First-principles data

## hexagonal YSi₂
MACE-MPA-0 (a learned potential that was trained on PBE), at its own relaxed structure and not DFT's results
E_form: -0.54 eV/atom

## YbAgGe (P6̄2m)
revPBE+D3 results
E_form: -0.56 eV/atom

## Ti₂Ga (P6₃/mmc)
HSE06+D3 results
E_form: -0.51 eV/atom
experiment: formation enthalpy -117 kJ/mol (give or take 0.015, by high-temperature direct synthesis calorimetry)

## bixbyite-type Tm₂S₃
r²SCAN+D4 results
atomic volume: 24.1 Å^3/atom
experiment: volume 24.35 Å³/atom (diffraction)

## ZnCo₂O₄ (Fd3̄m)
r²SCAN+U results
remark: the highest polar mode's
ωTO(Γ): 684 cm^-1

## LaOs₂ (P6₃/mmc)
MS2 results
E_form: 0.01 eV/atom

## Tl₄Ta₂S₁₁ (P1̄)
optB86b-vdW results
E_form: -0.61 eV/atom

## C14 CaMg₂
r²SCAN0 results
E_form: -0.12 eV/atom
experiment: formation enthalpy -39.4 kJ/mol, or -0.136 eV/atom (Laves phase, 298 K, acid solution calorimetry)

## Heusler Ni₂MnIn
MS2 results
net magnetic moment μ: 1.28 Bohr magnetons per atom
experiment: saturation moment per atom 1.1 μB (powder, ground-state spontaneous magnetisation)

## A15 Nb3Ge (Pm-3n)
DFT (r2SCAN) results
cohesive energy: 6.11 eV/atom

## La₂ZrS₅ (Pnma), on the r2SCAN structure
LC-ωPBE results
calculated lowest direct bandgap: 6.52 eV

## pyrochlore La₂Hf₂O₇ (Fd3̄m)
revTPSS results
unit-cell edge length a: 10.774 Å
experiment: a = 10.78 Å (pyrochlore)

## Lu₅Si₃ (P6₃/mcm)
LAK results
atomic volume: 22.6 Å^3/atom
experiment: volume 22.35 Å³/atom (diffraction)

## Ba₃InS₄Cl (I4/mcm)
rVV10 results
calculated lowest direct bandgap: 2.81 eV

## half-Heusler TiCoSb (F-43m)
MS2 results
orientation-averaged shear modulus G: 85.7 GPa
isotropic Young's modulus: 217 GPa
isotropic Poisson ratio ν: 0.267
C11: 291 GPa
C12: 87.6 GPa
C13: 87.6 GPa
experiment: Young's modulus 196 GPa (half-Heusler, polycrystal, spark plasma sintered, PEM)

## Nb₄AlC₃ (P6₃/mmc)
revPBE+D3 results
unit-cell edge length a: 3.104 Å
lattice parameter c: 23.932 Å
experiment: a = 3.13, c = 24.12 Å

## AlB2-type ScB₂
vdW-DF3-opt2 results
incompressibility: 197 GPa
experiment: bulk modulus 196 GPa (powder, high-pressure X-ray diffraction)

## Sr₄V₂O₄(Se₂O₅)(SeO₃)₄ (Fdd2), on the r2SCAN structure
HSE06 with spin-orbit coupling results
calculated lowest direct bandgap: 4.14 eV
experiment: band gap 2.66 eV (powder, UV-vis diffuse reflectance)

## orthorhombic SiP
PBE0 results
E_form: -0.19 eV/atom
experiment: formation enthalpy -15 kcal/mol

## MgAl2O4 spinel (Fd-3m)
BLYP results
E_form: -3.17 eV/atom
experiment: formation enthalpy -3.4059 eV/atom (spinel, 298 K)

## Cs₂Hg₃S₄ (Ibam)
DFT (r2SCAN) results
E_form: -0.74 eV/atom

## SrIn₂O₄ (Pnma)
rVV10 results
unit-cell edge length a: 9.977 Å
b lattice parameter: 3.332 Å
lattice parameter c: 11.683 Å
experiment: a = 9.809, b = 3.265, c = 11.449 Å (diffraction, on the paper's own axes)

## L12 TaRh₃ (Pm3̄m)
revPBE results
net magnetic moment μ: 0.00 Bohr magnetons per atom

## rock-salt LaTe (Fm3̄m)
rVV10 results
orientation-averaged shear modulus G: 21.0 GPa
isotropic Young's modulus: 55.8 GPa
isotropic Poisson ratio ν: 0.331
C11: 139 GPa
C12: 13.1 GPa
C13: 13.1 GPa